When Sc3FeC4 in Immm is calculated with r²SCAN, the largest atomic moment is 2.26 μB, the magnetisation is 0.06 T, the size of the spin polarisation at Fermi level is 5 % and the lead of parallel spins over the best other order is -42 meV per magnetic atom.

When Mn2NiCuO6 in R3 is calculated with r2SCAN+U, the largest atomic moment is 2.60 μB, the magnetisation is 0.37 T and the lead of parallel spins over the best other order is -92 meV per magnetic atom.

We ran r²SCAN on Fe3AlC in R-3m and found that its largest atomic moment is 2.13 μB, its magnetisation is 0.00 T, its size of the spin polarisation at Fermi level is 0.0 % and its lead of parallel spins over the best other order is -82 meV per magnetic atom.

When FeTc3Nb2 in P4/mmm is calculated with r²SCAN, the largest atomic moment is 3.12 μB, the magnetisation is 0.45 T, the size of the spin polarisation at Fermi level is 53 % and the lead of parallel spins over the best other order is 16.6 meV per magnetic atom.

We ran r²SCAN on BiMgLi2 in F-43m (remark: the magnetic order is undecided) and found that its largest atomic moment is 0.19 μB, its magnetisation is 0.10 T, its size of the spin polarisation at Fermi level is 14 % and its lead of parallel spins over the best other order is 15 meV per magnetic atom.

When Be3NiCo2 in P4/nmm is calculated with r²SCAN (remark: the magnetic order is undecided), the largest atomic moment is 0.36 μB, the magnetisation is 0.00 T, the size of the spin polarisation at Fermi level is 0.0 % and the lead of parallel spins over the best other order is -1 meV per magnetic atom.

When TcTh2N3 in Immm is calculated with r²SCAN (remark: the magnetic order is undecided), the largest atomic moment is 0.23 μB, the magnetisation is 0.00 T, the size of the spin polarisation at Fermi level is 0.0 % and the lead of parallel spins over the best other order is -4 meV per magnetic atom.

When MoOClF in Immm is calculated with r2SCAN+rVV10, the largest atomic moment is 0.25 μB, the magnetisation is 0.00 T, the size of the spin polarisation at Fermi level is 0.0 % and the lead of parallel spins over the best other order is -2 meV per magnetic atom.

When Bi2HgBa4 in I4/mcm is calculated with r2SCAN+rVV10, the largest atomic moment is 0.13 μB, the magnetisation is 0.05 T, the size of the spin polarisation at Fermi level is 23 % and the lead of parallel spins over the best other order is 36 meV per magnetic atom.

We ran r2SCAN+rVV10 on Cr2SeS2 in C2/m and found that its largest atomic moment is 2.79 μB, its magnetisation is 0.00 T and its lead of parallel spins over the best other order is -18 meV per magnetic atom.

When AuNa3N4 in P-3m1 is calculated with r²SCAN (remark: the magnetic order is undecided), the largest atomic moment is 0.05 μB, the magnetisation is 0.07 T, the size of the spin polarisation at Fermi level is 20 % and the lead of parallel spins over the best other order is 0.0 meV per magnetic atom.

When FeCaO3 (Pnma) is measured, the ordered moment is 3.5 μB (for Fe, the larger of two Fe moments, in a spiral model, at 15 K, by neutron diffraction, on a powder). We ran r2SCAN+U on FeCaO3 in R-3c and found that its largest atomic moment is 3.48 μB, its magnetisation is 0.87 T, its size of the spin polarisation at Fermi level is 100 % and its lead of parallel spins over the best other order is 11 meV per magnetic atom.

When V2CoB in Cmcm is calculated with PBEsol, the largest atomic moment is 1.04 μB, the magnetisation is 0.40 T, the size of the spin polarisation at Fermi level is 6 % and the lead of parallel spins over the best other order is 9 meV per magnetic atom.

We ran r²SCAN on Ti4Zr6Sb7 in P-31m (remark: the magnetic order is undecided) and found that its largest atomic moment is 0.21 μB, its magnetisation is 0.00 T, its size of the spin polarisation at Fermi level is 6 % and its lead of parallel spins over the best other order is 0.0 meV per magnetic atom.

We ran r²SCAN on Ti2KOTe2 in P4/mmm and found that its largest atomic moment is 0.72 μB, its magnetisation is 0.00 T, its size of the spin polarisation at Fermi level is 0.0 % and its lead of parallel spins over the best other order is -37.5 meV per magnetic atom.

When CoAs2O6 (P-31m) is measured, the ordered moment is 2.66 μB (for Co, low-temperature neutron powder diffraction). When CoAs2O6 in P-31m is calculated with r2SCAN+U, the largest atomic moment is 2.67 μB, the magnetisation is 0.00 T and the lead of parallel spins over the best other order is -7 meV per magnetic atom.